formula & symmetry & case & functional & remark & result & measured \\
\hline
Cd$_{3}$SbBr$_{3}$ & Pm, no. 6 & - & BLYP & - & hole effective mass m$_{h}$* harmonically averaged over directions 0.152 m_e; G$_{Hill}$ 5.16 GPa; Hill-averaged Young's modulus 13.61 GPa; Poisson's ratio (Voigt–Reuss–Hill average) 0.318; polycrystalline longitudinal sound velocity 2.214 km/s & - \\
NaCuSe & P6$_{3}$/mmc, no. 194 & - & BEEF-vdW & - & V/N 21.0 Å^3/atom & NaCuSe (P4/nmm): volume = 19.11 Å³/atom (diffraction) \\
C10H4F2O2Se & Pnma & - & DSH & - & calculated E$_{gap}$ 5.97 eV & - \\
AuScBrI$_{3}$ & P1, no. 1 & - & optB88-vdW & - & calculated lowest direct band-gap energy E$_{dir}$ 2.412 eV & - \\
CaZrN$_{2}$ & R$\bar{3}$m, no. 166 & ordered P2/m structure with 50% unlike-atom pairs & r2SCAN+SOC & - & energy relative to the ordered R$\bar{3}$m structure 0.000 meV/atom & - \\
PbZn$_{4}$S$_{3}$Se$_{2}$ & I4mm, no. 107 & - & GGA-PBEsol & - & formation energy per atom -0.44 eV per atom & - \\
ordered Nb$_{2}$W$_{2.5}$Mo$_{0.5}$ & P4/mmm, no. 123 & uniaxial [100] strain of -0.8% & r²SCAN & - & V/N 16.6 Å^3/atom & - \\
C$_{22}$F$_{14}$ & P2$_{1}$/c, no. 14 & under biaxial strain of -1% in the (010) plane & LDA & - & hole effective mass m$_{h}$* harmonically averaged over directions 3.245 m_e & - \\
NiAlCl$_{6}$ & C2/m, no. 12 & under biaxial strain of +3% in the (100) plane & r2SCAN+rVV10 & - & length of lattice vector a 11.56 Å; unit-cell edge length b 10.59 Å; lattice constant c 5.953 Å; ρ 2.790 g/cm^3; ⟨d$_{NN}$⟩ 2.274 Å; distance from nickel to the closest atom in its first coordination shell 2.226 Å & - \\
Mg$_{4}$ZrTiFe$_{2}$Rh$_{8}$ & I4/mmm, no. 139 & - & PET-OMat-S (machine-learned potential) & - & formation energy per atom -0.52 eV per atom & - \\
AgLiMnAsTe$_{4}$ & I$\bar{4}$, no. 82 & - & LAK & doubtful: it includes the strain energy of another functional's geometry & formation energy per atom -0.34 eV per atom & - \\
Cs$_{2}$IrF$_{6}$ & Fm$\bar{3}$m, no. 225 & under biaxial strain of +2% in the (111) plane & GGA-PBEsol & - & DOS within ~0.2 eV of E$_{F}$ 0.909 states/eV per atom; degree of spin polarisation around E$_{F}$ -99.54 %; highest spin moment of any atom 0.490 μ_B; E$_{strained}$ − E$_{unstrained}$ 1.083 meV/atom; average in-plane normal stress (+ tensile, − compressive) 0.436 GPa & - \\
NbMnPd$_{6}$ & P4/mmm, no. 123 & under 10 GPa & HSE06 & - & calculated E$_{gap}$ 0.00 eV & - \\
Au$_{4}$SnGeSb$_{2}$ & Imma, no. 74 & ordered Imma structure with 62% unlike-atom pairs & PET-MAD-S 1.6 (machine-learned potential) & doubtful: it relaxed to a cell whose proportions differ from the given one's by over 8% & formation energy per atom 0.07 eV per atom & - \\
CSe$_{2}$ & P6$_{3}$/mmc, no. 194 & - & vdW-DF2 & - & V/N 19.6 Å^3/atom & - \\
ordered Nb$_{3}$Ga$_{0.5}$Al$_{0.5}$ & P$\bar{6}$m2, no. 187 & - & MACE-MPA-0 (machine-learned potential) & - & lowest optical phonon frequency at Γ (imaginary shown as negative) -27.35 cm⁻¹ & - \\